First-principles data

Q: What does PBEsol give for YLuSi2O7 (C2) (+1.6% uniaxial strain along [001], other dimensions held)?
A: The computed band gap is 4.71 eV.

Task: estimate the HSE06@PBE result for K4SnO4 (No. 2).
Answer: computed band gap 4.08 eV

Q: What does PBE give for K4ZnAsP (R3m) (-1.5% uniaxial strain along [11-20])?
A: The computed band gap is 0.93 eV.

Task: estimate the HSE03 result for K2TaBiO6 (No. 123).
Answer: computed band gap 0.00 eV

Task: estimate the GFN1-xTB (tight binding) result for W3MoSe8 (No. 25) (+1.5% (010) biaxial strain).
Answer: computed band gap 1.15 eV

Task: estimate the GW (G₀W₀@PBEsol) result for WMoS4 (No. 187).
Answer: computed band gap 1.42 eV
In experiments on WMoS4 (alloy, P63/mmc), the band gap is 1.4 eV (photoluminescence at ambient conditions).

Task: estimate the HSE03 result for MgZn3Se4 (No. 221).
Answer: computed band gap 0.00 eV

Task: estimate the optB88-vdW result for GaN (No. 187).
Answer: computed band gap 1.23 eV
Measurements on GaN (phase not stated) find a band gap of 3.4 eV (direct, approximate).

Q: What does GW (G₀W₀@PBE) give for Al4P3As (No. 38) (under biaxial strain of +2% in the (001) plane, other dimensions fixed) (remark: doubtful: the step to a band edge, which was taken from another method's bands, may not hold here)?
A: The computed band gap is 2.12 eV.

Q: What does GLLB-SC give for Cs2HgF4 (I4/mmm) (+1.5% biaxial strain in the (001) plane)?
A: The computed band gap is 4.61 eV.

Task: estimate the HSE06@PBE result for KNaH2S2 (Pm) (-0.5% biaxial strain in the (001) plane).
Answer: computed band gap 3.90 eV

Task: estimate the r2SCAN result for Ni5Cu3Al4 (No. 156) (10 GPa).
Answer: computed band gap 0.00 eV

Q: What does r2SCAN+D3(BJ)-ATM give for Ru2Cl3Br3 (No. 6) (-0.5% (001) biaxial strain)?
A: The computed band gap is 0.00 eV.

Task: estimate the PBEsol result for HfZrSnGeO8 (No. 6) (-1.5% strain along the [001] axis, no transverse cell relaxation).
Answer: computed band gap 2.18 eV

Q: What does r2SCAN give for LiF (5 GPa)?
A: The computed band gap is 11.20 eV.
Experimentally, LiF (Fm-3m) at ambient pressure has a band gap of 14.2 eV.

Task: estimate the HSE06@PBE result for Ge3Si3N8 (No. 44) (-4.5% strain along the [100] axis, no transverse cell relaxation).
Answer: computed band gap 3.63 eV